Calculated properties

Within SCAN, Si5P6O25 [R-3] is found to have a calculated smallest valence-to-conduction band gap at the same k-point of 6.269 eV.
MgCd4Zn3O8 [Pm] (+2.4% uniaxial strain along [001], other dimensions held) was studied in revTPSS (remark: doubtful: the gap is so narrow that the bands may be inverted), where its effective mass of electrons equals 0.07 m_0.
Within PBE+D4, wurtzite gallium phosphide (-1% biaxial strain in the (0001) plane) is found to have an effective mass of electrons of 0.33 m_0. Measurements on GaP (F-43m) find an electron mass of 0.25 m_e (n-type, cyclotron mass, B along [100], pulsed-field cyclotron resonance).
ordered Sn0.5Ge0.5Te [Cm] was studied in DFT-PBEsol, where its volume equals 28.5 Å^3/atom.
Within DFT-PBE, a nanosheet of GeS2Se2Sn is found to have a CBM depth below vacuum of 5.56 eV.
Within DFT-PBE, AlGa2O6Y [R3] is found to have an effective mass of electrons of 0.33 m_0.
A nanosheet of In2S3Sb2SeTe2 was studied in DFT-PBE (remark: doubtful), where its CBM depth below vacuum equals 4.02 eV.
CaGeH2O4 [I-42d] was studied in vdW-DF-cx, where its harmonic average of the effective mass of holes over crystal directions equals 2.658 m_0.
Within MACE-MPA-0 (machine-learned potential), B2SiV5 [I4/mcm] (-2% uniaxial strain along [001]) is found to have an E_strain of 4.836 meV atom⁻¹ and a σ (uniaxial, tension positive) of -6.861 GPa.
Hg5S7SeZn3 [P3m1] was studied in PET-OMat-S (machine-learned potential), where its bulk modulus B0 equals 52 GPa.
Within DFT-PBEsol, HfZr3O8 [P-4m2] (+0.75% biaxial strain in the (001) plane) is found to have a calculated smallest valence-to-conduction band gap at the same k-point of 4.048 eV.
B3GaN2Sb2 [Pmm2] was studied in HSE03, where its calculated Eg equals 0.00 eV.
Within rev-vdW-DF2, beta-molybdenum ditelluride is found to have a formation enthalpy of -0.24 eV per atom. In the lab, it shows a formation enthalpy of -84 kJ/mol (powder, 298.15 K, quoted from O'Hare and Hope).
Within MS2, BrClH4MnO2 [Cm] is found to have a calculated Eg of 2.89 eV.
Within DFT-r2SCAN, CsCl-type LuMg is found to have a near-Fermi-level density of states (DOS, window half-width ≈ 0.2 eV) of 0.942 states/eV per atom and an avg. Fermi velocity vF of 4.613 10⁵ m/s.
Within HSE06@PBE, ordered RbBr0.5I0.5 [P4/mmm] (on the lattice of Cs2BrI) is found to have a calculated Eg of 3.89 eV.
Within MACE-MPA-0+D3(BJ) (machine-learned potential), InS3Tl [R3m] (+2% biaxial strain in the (0001) plane) is found to have a volume of 22.7 Å^3/atom.
GeO5W [I4mm] was studied in DFT-PBE, where its lattice constant a equals 5.104 Å, its unit-cell edge length c equals 8.895 Å, its D_calc equals 4.823 g/cm^3, its mean nearest-neighbour (NN) spacing equals 1.823 Å, its d_min(O–first shell) equals 1.808 Å and its maximum first-shell bond length around oxygen equals 1.870 Å.
AsFe4Hf2In [R-3m] was studied in MACE-MPA-0 (machine-learned potential), where its formation enthalpy equals -0.11 eV per atom.
Within GFN1-xTB (tight binding), zirconium disulfide (ZrS2) [P-3m1] (at 3 GPa) (remark: doubtful: it relaxed to a cell whose proportions differ from the given one's by over 8%) is found to have a single-crystal elastic constant C33 of 83.83 GPa, a single-crystal elastic constant C44 of 15.32 GPa and a polycrystalline Poisson's ratio ν (Hill average) of 0.337.
tetragonal tungsten trioxide [P4/ncc] (+1.2% biaxial strain in the (001) plane) was studied in WC, where its harmonic average of the effective mass of holes over crystal directions equals 2.518 m_0.
Within DFT-PBEsol, Bi2Se [P-3m1] (-1.2% biaxial strain in the (10-10) plane) (remark: doubtful) is found to have a near-Fermi-level density of states (DOS, window half-width ≈ 0.4 eV) of 0.447 states/eV per atom.
Within MACE-MPA-0 (machine-learned potential), GeO8Si2Sn [Immm] (+3% shear strain between [001] and [100]) is found to have an E_strain of 2.822 meV atom⁻¹ and a τ of 3.148 GPa.
Ge3Mg2O8 [P6_3mc] was studied in rigid-ion Morse (force field), where its lowest optical phonon frequency at Γ (imaginary shown as negative) equals 71.69 cm-1.
Within DFT (LDA), CrCo2Al [Fm-3m] (+1.5% biaxial strain in the (111) plane, other dimensions held) is found to have a near-Fermi-level density of states (DOS, window half-width ≈ 0.2 eV) of 1.079 states/eV per atom, an avg. Fermi velocity vF of 1.187 10⁵ m/s, a spin polarization ratio near the Fermi energy of 96.75 % and a maximum local spin moment of 1.400 μB.
Within PET-OMAD-S+D3(BJ) (machine-learned potential), ordered In0.75Ga0.25Se [P3m1] is found to have a single-crystal elastic constant C44 of 9.65 GPa and a polycrystalline Poisson's ratio ν (Hill average) of 0.304.
MoS4Ta [Cm] (-1.5% biaxial strain in the (100) plane) was studied in PBE+D3(BJ), where its volume equals 17.3 Å^3/atom.
Within DFT-r2SCAN, GeLiMg2 [F-43m] (remark: doubtful) is found to have a near-Fermi-level density of states (DOS, window half-width ≈ 0.2 eV) of 0.370 states/eV per atom and an avg. Fermi velocity vF of 8.050 10⁵ m/s.
Within PBE+D3(BJ), Bi5SbSe4Te5 [Cm] (+2.4% biaxial strain in the (001) plane, other dimensions held) is found to have a mean nearest-neighbour (NN) spacing of 2.985 Å, a d_min(Sb–first shell) of 2.999 Å and a maximum first-shell bond length around antimony of 3.209 Å.
In3PSb2 [Imm2] was studied in revPBE, where its volume equals 33.3 Å^3/atom.
Within PET-OMat-S (machine-learned potential), F2HLi [R-3m] (+2% biaxial strain in the (0001) plane, other dimensions held) is found to have an E_strain of 1.631 meV atom⁻¹ and an average in-plane stress (tensile positive) of 1.418 GPa.
Within DFT-PBEsol, ordered Ga0.5Al0.5N [Cm] is found to have a calculated Eg of 2.88 eV.